First-principles data

- MgZn4Se4Te [R3m]: MACE-MPA-0+D3(BJ) (machine-learned potential) volume 24.6 Å³ per atom
- Hf2Ti3CN4 [I4mm]: CHGNet 0.3.0 (machine-learned potential) volume 10.7 Å³ per atom
- tetragonal GdNiBi2 [P4/nmm]: PBEsol volume 23.4 Å³ per atom
- monoclinic cesium tetraiodozincate (Cs2ZnI4) [P2_1/m]: PBEsol volume 45.2 Å³ per atom
- tetragonal Rb2TlLuCl6 [P4/mmm]: PBEsol volume 34.6 Å³ per atom
- Ba2GaAl [R3m]: PBEsol volume 38.4 Å³ per atom
- h-boron nitride, uniaxially strained by +0.5% along [1-100]: rev-vdW-DF2 volume 9.0 Å³ per atom [measured: unstrained BN (P63/mmc): volume = 9.04 Å³/atom (diffraction)]
- trigonal zinc sulphide (ZnS) [P3m1], pressurized to 4 GPa: r2SCAN+D3(BJ)-ATM volume 18.5 Å³ per atom [measured: ZnS (8-layer polytype, P63mc) at ambient pressure: volume = 19.71 Å³/atom (diffraction)]
- monoclinic Mo2Ni7 [C2/m]: EAM (force field) (remark: doubtful: it relaxed to a cell whose proportions differ from the given one's by over 8%) volume 12.2 Å³ per atom
- hexagonal Pd2B [P6_3/mmc]: MACE-MPA-0 (machine-learned potential) volume 12.9 Å³ per atom [measured: Pd2B (Pnnm): volume = 12.47 Å³/atom (diffraction)]
- monoclinic SnPd2SbBi2 [Cm]: PET-MAD-S 1.6 (machine-learned potential) (remark: doubtful: it relaxed to a cell whose proportions differ from the given one's by over 8%) volume 25.7 Å³ per atom
- monoclinic BaAl2PbO6 [P2_1/c], pressurized to 2.5 GPa: PET-OMAD-S (machine-learned potential) volume 13.7 Å³ per atom
- monoclinic sodium carbonate (Na2CO3) [P2_1/m]: r2SCAN volume 11.9 Å³ per atom [measured: Na2CO3 (C2/m): volume = 11.39 Å³/atom (110 K, diffraction)]
- InGa6As7 [R3m]: PET-OMat-S+D3(BJ) (machine-learned potential) volume 23.7 Å³ per atom
- tetragonal Pd8CuAuIn6 [I4/mmm], uniaxially strained by -1% along [100]: r2SCAN volume 16.8 Å³ per atom
- orthorhombic CePtIn2 [Cmcm]: PET-OMat-S (machine-learned potential) volume 23.5 Å³ per atom
- trigonal Fe2In3 [P-3m1]: PET-OMat-S (machine-learned potential) volume 19.4 Å³ per atom
- trigonal Hg3Zn5S6Se2 [P3m1], (0001) in-plane biaxial strain of +1.6%: r2SCAN volume 23.1 Å³ per atom
- body-centered cubic silver, uniaxially strained by +2.4% along [001]: r2SCAN+D3(BJ) volume 16.9 Å³ per atom [measured: unstrained Ag (Fm-3m): volume = 17.05 Å³/atom (293 K, diffraction)]
- tetragonal LiAg2PS4 [I-42m]: PBEsol volume 20.5 Å³ per atom
- Ru2Nb2C3 [C2/m], +1% biaxial strain in the (010) plane: PET-OMat-S (machine-learned potential) volume 12.3 Å³ per atom
- trigonal LaLiCdAs2 [P3m1]: PET-OMAD-S (machine-learned potential) volume 23.3 Å³ per atom
- orthorhombic CsInZnSe2 [Cmme]: r2SCAN volume 34.0 Å³ per atom
- monoclinic Ti6SiGe5 [C2]: r2SCAN volume 15.8 Å³ per atom
- orthorhombic Zr3Se [Cmcm], uniaxially strained by +1.5% along [010]: PBEsol volume 20.2 Å³ per atom
- rhombohedral MgSnCl6 [R-3]: r2SCAN volume 23.7 Å³ per atom
- monoclinic Na4GaBr5 [C2/m]: PET-OMat-S (machine-learned potential) volume 28.5 Å³ per atom
- orthorhombic carbon disulfide (CS2) [Cmce], (001) in-plane biaxial strain of -0.8%: rVV10 volume 24.5 Å³ per atom
- monoclinic SeOCl2 [P2_1/m]: BLYP+D3 volume 23.1 Å³ per atom
- trigonal ordered Hf0.75Ti0.25P [P3m1]: r2SCAN volume 17.3 Å³ per atom
- B19 TiAu [Pmma], +0.75% uniaxial strain along [010]: EAM (force field) volume 18.0 Å³ per atom [measured: unstrained TiAu (Pm-3m): volume = 17.23 Å³/atom (diffraction)]
- Y4CuZn [P4/mmm]: PBEsol volume 24.5 Å³ per atom